Simulation summary

## rhombohedral Al7P4As3 (R3m, #160)
GFN1-xTB (tight binding) results
volume: 21.5 Å³ per atom

## TiRu4Al3 (Cmcm)
DFT-r2SCAN results
remark: doubtful: the average over energy may be far from the value at the Fermi level itself, and can even change the other way
density of states within about 0.4 eV of the Fermi level: 0.644 states/eV per atom

## Mn3Cu3Se8 (R-3m), spins 120° order
WC results
calculated band gap: 0.00 eV

## Sb4Ta2O11 (P-1), +1.5% biaxial strain in the (001) plane
DFT-PBEsol results
volume: 14.6 Å³ per atom

## orthorhombic LuNiSi2 (Cmcm, #63)
DFT-r2SCAN results
volume: 15.0 Å³ per atom

## tetragonal Fe7Si (I4/mmm, #139)
PET-OMat-S (machine-learned potential) results
bulk modulus: 156 GPa

## orthorhombic PdNi (Cmcm, #63), moments aligned ferromagnetically
PBEsol+SOC results
magnetic moment: 0.52 μB per atom

## Pd5AuAgIn5 (Cm), +1% biaxial strain in the (100) plane, other dimensions held
WC results
density of states within about 0.4 eV of the Fermi level: 0.390 states/eV per atom

## Sb2S2Se (Immm)
mBJ results
median energy of the optical transitions: 2.091 eV

## cubic Cu6MoO8 (Pm-3, #200)
SevenNet-0 (machine-learned potential) results
remark: without LO-TO splitting
highest zone-center phonon: 456 cm⁻¹

## orthorhombic PdCrO4 (Cmmm, #65), uud state
DFT-HSE06 results
largest spin moment on one atom: 1.947 μB

## rhombohedral LiCa2AgCl6 (R3, #146), +1% isotropic strain within the (0001) plane
DFT-r2SCAN results
calculated band gap: 4.27 eV

## triclinic Ba8Sn3GeP8 (P1, #1), -2.4% biaxial (001) strain at constant perpendicular cell length
DFT-HSE06 results
calculated band gap: 0.78 eV

## rhombohedral GaIn4P2As3 (R3m, #160)
PET-OMat-S (machine-learned potential) results
elastic constant C44: 25.67 GPa
Poisson's ratio (Hill average): 0.272
Vickers hardness (empirical estimate): 4.369 GPa
longitudinal speed of sound in a polycrystal: 4.303 km/s
transverse speed of sound in a polycrystal: 2.410 km/s
elastic Debye temperature: 265.6 K

## monoclinic Pb3Sn2HgTe6 (C2/m, #12)
DFT-PBEsol results
remark: without LO-TO splitting
highest zone-center phonon: 112 cm⁻¹

## rhombohedral SnSi2C2 (R3m, #160)
rev-vdW-DF2 results
volume: 14.7 Å³ per atom

## 3R-molybdenum disulfide (R3m, #160), +4.5% shear deformation between [11-20] and [0001]
r²SCAN+D3(BJ) results
remark: doubtful
electron effective mass: 0.67 electron masses
measured: MoS2 (P63/mmc): electron mass 0.85 m_e (approximate, electron-doped surface layer, density of order 1e13 cm-2, ARPES)

## Ba3W2O9 (R-3m)
DFT-PBEsol results
shear modulus (Hill average): 61.58 GPa
Young's modulus (Hill average): 156.2 GPa
elastic constant C11: 223.5 GPa
elastic constant C12: 75.04 GPa
elastic constant C13: 64.14 GPa

## Cu2ZnSiS4 (Pc), -4.5% biaxial strain in the (001) plane, other dimensions held
DFT-r2SCAN results
calculated band gap: 2.26 eV
measured: unstrained Cu2ZnSiS4 (orthorhombic, wurtzite-derived, Pmn21): band gap 3.04 eV

## TiNiCu2 (P4/nmm)
DFT-r2SCAN results
formation energy: -0.19 eV per atom

## tetragonal Ta4Ir5P5 (I-4, #82)
DFT-HSE06 results
remark: doubtful
electron effective mass: 0.44 electron masses

## rhombohedral ScCuO2, +4.5% biaxial (0001) strain at constant perpendicular cell length
AM05 results
electron effective mass: 0.81 electron masses

## tetragonal PICl6 (P-421m, #113), pressure: 2 GPa
r²SCAN+D3(BJ) results
median energy of the optical transitions: 8.214 eV

## RbICl2 (P63/mmc)
SOGGA11 results
formation energy: -1.03 eV per atom
measured: RbICl2 (Pnma): formation enthalpy -491.3 kJ/mol (powder, reaction calorimetry with aqueous silver nitrate)